First-principles data

formula, symmetry, case, theory, V/N [Å3/atom], experiment
FeLaSn, C2/m, no spin, DFT (r2SCAN), 23.8, -
PbI2, Pa-3, -, DFT (PBE), 43.2, PbI2 (R-3m): volume = 41.84 Å³/atom (diffraction)
AuNdSn, F-43m, -, DFT (PBE), 27.2, -
Mg2N5S2Sm3, P4/nmm, -, r²SCAN+rVV10, 16.9, -
CoScTe, F-43m, -, DFT (PBE), 18.5, -
LiOsWO6, Pbcn, -, HSE06+D3, 10.6, -
CaLa4N4O, Imm2, -, hybrid DFT (HSE06), 17.8, -
ScNi2Si2, I4/mmm, -, DFT (PBE), 14.0, -